With MACE-MPA-0+D3(BJ) (machine-learned potential), we obtain for Al$_{5}$In$_{2}$As$_{6}$Sb in R3m (-2.25% biaxial strain in the (0001) plane) a cell volume per atom of 24.2 A^3/atom.

Calculations on VTaCB in P-6m2 with DFT-PBEsol yield a cell volume per atom of 12.3 A^3/atom.

Calculations on FeCeGe$_{3}$ in I4mm (-2% uniaxial strain along [001]) with DFT-PBEsol yield a cell volume per atom of 17.4 A^3/atom.

With r²SCAN+D3(BJ)-ATM, we obtain for NbTaSr$_{2}$F$_{14}$ in Pm a cell volume per atom of 13.0 A^3/atom.

Calculations on Cd$_{4}$BeS$_{5}$ in I$\bar{4}$m2 with PBEsol+U yield a cell volume per atom of 22.4 A^3/atom.

With BEEF-vdW, we obtain for Y2La2ON3 in Pm a cell volume per atom of 16.4 A^3/atom.

When CuScO2 (R-3m) is measured, the volume is 12.75 Å³/atom (diffraction). With DFT-PBEsol, we obtain for delafossite CuScO2 in R-3m a cell volume per atom of 12.6 A^3/atom.

When IrGe (Pnma) is measured, the volume is 15.37 Å³/atom (diffraction). Calculations on IrGe in P4/nmm with DFT-PBEsol yield a cell volume per atom of 14.9 A^3/atom.

Calculations on Mg6AuZn in I4/mmm with mBEEF yield a cell volume per atom of 19.8 A^3/atom.

With PET-OMAD-S (machine-learned potential), we obtain for AgNa$_{3}$Br$_{3}$I in Pm$\bar{3}$m a cell volume per atom of 26.6 A^3/atom.

With HISS, we obtain for Mn$_{2}$PdNiLa$_{2}$Ge$_{4}$ in C222 (remark: doubtful) a cell volume per atom of 19.2 A^3/atom.

With DFT-PBEsol, we obtain for SnHg$_{4}$S$_{4}$Te in R3m a cell volume per atom of 22.1 A^3/atom.

With LAK, we obtain for Al$_{3}$CuAg$_{2}$W$_{2}$ in P4mm a cell volume per atom of 15.8 A^3/atom.

Calculations on Ga$_{2}$Ni$_{4}$ScY in P$\bar{6}$m2 with DFT-r2SCAN yield a cell volume per atom of 15.3 A^3/atom.

Calculations on Mg3Zn2CdCl6 in C2/m with PET-OMat-S (machine-learned potential) yield a cell volume per atom of 29.7 A^3/atom.

With r²SCAN+rVV10, we obtain for Zr3NiO in Cmcm a cell volume per atom of 15.9 A^3/atom.